{"compound": "amorphous Sb12Te78S10", "method": "r2SCAN", "dielectric constant κ (static)": 29.059}
{"compound": "CsCl-type TiFe", "method": "r2SCAN", "E_f [eV/atom]": -0.2, "measured": "formation enthalpy -45 kJ/mol (298 K, solution calorimetry in liquid Al)"}
{"compound": "Ba4ScRu3O12", "space_group": "R-3m", "method": "r2SCAN + SOC", "MCA constant [MJ/m³]": 0.50, "magnetocrystalline anisotropy energy [meV per magnetic atom]": 0.29}
{"compound": "ordered Ga1.5Al0.5O3", "space_group": "P-1", "system": "interstitial aluminum (Al_i), in the growth that favours it most", "method": "r2SCAN with HSE06 band edges", "formation energy at the VBM for charge state +3 [eV]": -5.41, "formation energy at the VBM for charge state +2 [eV]": -1.74, "formation energy at the VBM for charge state +1 [eV]": 1.62}
{"compound": "half-Heusler LaPtBi", "space_group": "F-43m", "method": "r2SCAN+rVV10", "N(EF) with SOC [per eV per atom]": 0.011}
{"compound": "CsCrP2S7", "space_group": "C2", "system": "at 300 K", "method": "r2SCAN", "median group velocity of heat-carrying phonons along the direction of lowest thermal conductivity [km s⁻¹]": 0.87}
{"compound": "Ag2Au2Sn", "space_group": "P4/mbm", "system": "197Au Mössbauer resonance", "method": "r2SCAN", "quadrupole splitting ΔEQ of Au [mm/s]": -0.91, "Vzz at the Au nucleus [×10²¹ V/m²]": -7.75, "EFG asymmetry (Au)": 0.82}
{"compound": "Cu2ZnGeTe2S2", "space_group": "C2", "method": "GW (G0W0@r2SCAN)", "calculated smallest valence-to-conduction band separation at the same k-point [eV]": 0.95, "calculated band-gap energy (incl. SOC) [eV]": 0.91, "calculated lowest direct energy gap with spin–orbit effects [eV]": 0.91}
{"compound": "LaY2Ir2PtZn3", "space_group": "Amm2", "method": "r2SCAN", "EFG asymmetry (La)": 0.41}
{"compound": "Sr4PaN4", "space_group": "C2/m", "method": "r2SCAN+rVV10", "hole effective mass along b [m0]": 2.7, "hole mass mh at 10 degrees from [101] [m0]": 5.6, "hole mass mh at 9 degrees from [10−1] [m0]": 26}
{"compound": "Ti2AuAl2", "space_group": "P4/mbm", "method": "r2SCAN", "Vzz at the Au nucleus [×10²¹ V/m²]": -0.04}
{"compound": "non-crystalline As16Sb13Te11.4S59.6 (at.%)", "method": "a learned potential", "remark": "the network and its density may be an artifact of the potential", "average number of nearest neighbors per atom": 2.328}
{"compound": "MnRuIr2", "space_group": "P4/mmm", "method": "r2SCAN", "Ir quadrupolar coupling magnitude [MHz]": 153, "highest pure quadrupole resonance frequency of iridium [MHz]": 80.8}
{"compound": "TbOsB4", "space_group": "Pbam", "method": "r2SCAN", "Vzz at the Os nucleus [×10²¹ V/m²]": 7.10, "EFG asymmetry (Os)": 0.47, "Os quadrupolar coupling magnitude [MHz]": 148, "highest pure quadrupole resonance frequency of osmium [MHz]": 76.5}
{"compound": "KGdPdO3", "space_group": "C2/m", "method": "r2SCAN + SOC", "MCA constant [MJ/m³]": 0.30, "magnetocrystalline anisotropy energy [meV per magnetic atom]": 0.17}
{"compound": "Mn2RhAuN", "space_group": "P4/mmm", "system": "197Au Mössbauer resonance", "method": "r2SCAN", "quadrupole splitting ΔEQ of Au [mm/s]": 1.25, "Vzz at the Au nucleus [×10²¹ V/m²]": 11.8, "EFG asymmetry (Au)": 0.00}